cubic ZnIn2S4: calculated and measured properties

### Volume
| source | value | notes |
|---|---|---|
| revPBE | 22.57 Å³/atom | calculated |
| HSE06+D3 | 20.78 Å³/atom | calculated |
| DFT (PBEsol) | 21.14 Å³/atom | calculated |
| hybrid DFT (HSE06) | 21.53 Å³/atom | calculated |
| PET-MAD-S 1.6 (machine-learned potential) | 21.47 Å³/atom | calculated |
| PBEsol+D3 | 20.58 Å³/atom | calculated |
| SevenNet-l3i5 (machine-learned potential) | 22.19 Å³/atom | calculated |
| DFT (r2SCAN) | 21.52 Å³/atom | calculated |
| PET-OMat-S (machine-learned potential) | 22.12 Å³/atom | calculated |
| r2SCAN+rVV10 | 21.26 Å³/atom | calculated |
| PBEsol+D3(BJ) | 20.52 Å³/atom | calculated |
| PBE+D3(BJ) | 21.63 Å³/atom | calculated |
| MACE-MPA-0 (machine-learned potential) | 22 Å³/atom | calculated |
| DFT (PBE) | 22.14 Å³/atom | calculated |
| expt. | 21.21 Å³/atom | diffraction |